DFT results

[DFT (PBEsol)] α-AgSbS₂ (space group C2/c), started as Cc: mean atomic volume = 22.1 Å3/atom; vs experiment: volume = 23.17 Å³/atom (diffraction)
[r2SCAN meta-GGA] Ga₂In₃AsSb₄ (space group R3m), +1% biaxial strain in the (0001) plane: mean atomic volume = 31.8 Å3/atom
[BEEF-vdW] MoZr₄N₅ (space group R3̄m): mean atomic volume = 11.8 Å3/atom
[DFT-LDA] Cd2NiO3 (space group P-3m1), spins parallel: mean atomic volume = 11.0 Å3/atom
[rev-vdW-DF2] ScGe₂BiSe₅ (space group R3m): mean atomic volume = 25.4 Å3/atom
[rev-vdW-DF2] RhSeSO₈ (space group Cm), at 2 GPa: mean atomic volume = 12.5 Å3/atom
[DFT (PBEsol)] Al₃In₂PAs₄ (space group Imm2): mean atomic volume = 24.3 Å3/atom
[DFT (PBEsol)] Sr₂GeTe₄ (space group P2₁/m): mean atomic volume = 33.7 Å3/atom
[r2SCAN meta-GGA] Mo₃W₂Al₄ (space group P3̄m1): mean atomic volume = 15.3 Å3/atom
[Stillinger-Weber (force field)] Zn₃Cd₃S₂Se₄ (space group P3m1): mean atomic volume = 24.2 Å3/atom
[r2SCAN meta-GGA] Au₂RbPSe₄ (space group I222), +2.25% biaxial strain in the (001) plane: mean atomic volume = 30.5 Å3/atom
[MACE-MPA-0+D3(BJ) (machine-learned potential)] C₄H₈N₂O₃ (space group P2₁), at 3 GPa: mean atomic volume = 7.5 Å3/atom; vs experiment: C4H8N2O3 (P21) at ambient pressure: volume = 8.03 Å³/atom (90 K, diffraction)
[DFT (PBEsol)] IrTi₈ (space group I4/mmm): mean atomic volume = 15.9 Å3/atom
[DFT-LDA] L12 Pd₃Fe, -1.6% uniaxial strain along [110]: mean atomic volume = 13.5 Å3/atom
[BLYP] PtAs₂ (space group Pa3̄): mean atomic volume = 19.9 Å3/atom; vs experiment: volume = 17.70 Å³/atom (diffraction)
[EAM (force field)] AlCu₆Ti₅ (space group Immm), +1.6% biaxial strain in the (010) plane (remark: doubtful: it relaxed to a cell whose proportions differ from the given one's by over 8%): mean atomic volume = 14.7 Å3/atom
[DFT (PBEsol)] Ti₂Ca₂As₂OCl₂ (space group I4/mmm), +0.75% biaxial strain in the (001) plane: mean atomic volume = 18.7 Å3/atom
[PET-OMat-S (machine-learned potential)] B7As3Sb4 (space group R3), -3.6% biaxial strain in the (0001) plane: mean atomic volume = 15.4 Å3/atom
[PET-OMat-S (machine-learned potential)] TiMo₂Si₂C₅ (space group P3m1): mean atomic volume = 12.0 Å3/atom
[r2SCAN meta-GGA] cubic perovskite NiLaO₃: mean atomic volume = 11.0 Å3/atom; vs experiment: NiLaO3 (R-3c): volume = 11.30 Å³/atom (diffraction)
[DFT (PBEsol)] Ag₄V (space group C2/m): mean atomic volume = 16.3 Å3/atom
[r2SCAN meta-GGA] LaWO4 (space group I41/a): mean atomic volume = 14.3 Å3/atom
[DFT (PBEsol)] NaAc2FeSe6 (space group Fm-3m): mean atomic volume = 23.7 Å3/atom
[MACE-MPA-0 (machine-learned potential)] PbGeSeO₆ (space group P312), +0.75% uniaxial strain along [0001]: mean atomic volume = 13.4 Å3/atom